Within PET-OMAD-S (machine-learned potential), trigonal strontium aluminum tin hydride (SrAlSnH) in P3m1 is found to have a volume of 21 Å³/atom.
tetragonal lanthanum cobalt tin oxide (La2CoSnO6) in P4/mmm (under an applied pressure of 9 GPa) was studied in PET-OMat-S (machine-learned potential), where its volume equals 12 Å³/atom.
Within DFT (PBE), MoTiNiAl6 in P2 (at 7.5 GPa) is found to have a volume of 14 Å³/atom.
GaSc2AlN4 in I4/mmm (at 6 GPa) was studied in DFT (PBEsol), where its volume equals 10 Å³/atom.
Experiment gives ZrGeO4 (I41/a) a volume of 10.41 Å³/atom (diffraction). tetragonal ZrGeO4 in P-4m2 was studied in rigid-ion Morse (force field), where its volume equals 11 Å³/atom.
MoReS4 in P-6m2 was studied in PBE+D3(BJ), where its volume equals 17 Å³/atom.
PtPdSe4 in P21/c (-1% uniaxial strain along [001]) was studied in rev-vdW-DF2, where its volume equals 22 Å³/atom.
orthorhombic niobium titanium oxide (NbTi3O8) in Pmm2 ((010)-plane biaxial strain: -1.2%) was studied in MACE-MPA-0 (machine-learned potential), where its volume equals 18 Å³/atom.
trigonal hafnium zirconium tin oxide (HfZrSnO6) in P3m1 was studied in SevenNet-0 (machine-learned potential), where its volume equals 11 Å³/atom.
Within EAM (force field), MoNi in R-3m is found to have a volume of 14 Å³/atom.
Within DFT (PBE), monoclinic tin tungsten oxide (SnWO5) in Pm is found to have a volume of 14 Å³/atom.
tetragonal Ti-Mo-Rh-Co compound TiMoRh3Co3 in P4mm was studied in DFT (PBEsol), where its volume equals 12 Å³/atom.
orthorhombic strontium niobium ruthenium oxide (Sr3NbRu2O9) in Cmmm ((001)-plane biaxial strain: -2%) was studied in DFT (PBE), where its volume equals 12 Å³/atom.
Within DFT (PBEsol), Ta8CN7 in Pm (-1.5% uniaxial strain along [100]) is found to have a volume of 13 Å³/atom.
orthorhombic Pt-Ni-Cu-Al compound PtNi6CuAl8 in Pmmm (uniaxial strain ε = -1.5% along [001]) was studied in DFT-LDA, where its volume equals 12 Å³/atom.
Within SevenNet-l3i5 (machine-learned potential), tetragonal Mg4CBr4 in I4/mmm (under an applied pressure of 3 GPa) is found to have a volume of 19 Å³/atom.
rhombohedral Pb3SiS8 in R-3m ((0001)-plane biaxial strain: -0.8%) was studied in PET-MAD-S 1.6 (machine-learned potential), where its volume equals 24 Å³/atom.
Within SevenNet-l3i5 (machine-learned potential), Zr2NbN3 in P-3m1 is found to have a volume of 12 Å³/atom.
Within PET-OMat-S (machine-learned potential), monoclinic tantalum niobium phosphide (TaNb2P3) in P2/m is found to have a volume of 17 Å³/atom.
Measurements on CO2 (Pa-3) find a volume of 14.82 Å³/atom (150 K, diffraction). Within MACE-MPA-0+D3(BJ) (machine-learned potential), cubic CO2 in Fd-3m is found to have a volume of 10 Å³/atom.
Within DFT-LDA, orthorhombic SbB2N3 in Fmm2 is found to have a volume of 11 Å³/atom.
Within DFT (PBEsol), Sr2HfSnO6 in P4/mmm (at 5 GPa) is found to have a volume of 13 Å³/atom.
Within PET-MAD-S 1.6 (machine-learned potential), trigonal SnSi2Ge3 in P3m1 (under an applied pressure of 3 GPa) is found to have a volume of 23 Å³/atom.
tetragonal hafnium silicide (Hf3Si2) in P4/mbm was studied in DFT (PBE), where its volume equals 18 Å³/atom.
As measured, LiNbO3 (R3c) has a volume of 10.55 Å³/atom (diffraction). monoclinic lithium niobium oxide (LiNbO3) in C2/m was studied in r2SCAN meta-GGA, where its volume equals 12 Å³/atom.
Within PET-MAD-S 1.6+D3(BJ) (machine-learned potential), orthorhombic tantalum niobium oxide (TaNbO5) in Pmn2_1 ((010)-plane biaxial strain: +1.5%) is found to have a volume of 14 Å³/atom.
hexagonal nickel silicide (Ni7Si4) in P-6m2 was studied in DFT (PBE), where its volume equals 12 Å³/atom.
B2NP in Cm (+1.2% uniaxial strain along [001]) was studied in r2SCAN+rVV10, where its volume equals 10 Å³/atom.
tetragonal Mn-Fe-Co-Pt compound MnFeCo3Pt3 in P4mm was studied in DFT (PBE), where its volume equals 13 Å³/atom.
Pb2SnTiO6 in R3m was studied in PET-OMAD-S (machine-learned potential), where its volume equals 13 Å³/atom.
Within GFN1-xTB (tight binding), orthorhombic niobium tungsten sulfide (NbW3S8) in Cmcm is found to have a volume of 17 Å³/atom.
tetragonal Zn4As2S in P4/mmm was studied in optB88-vdW, where its volume equals 20 Å³/atom.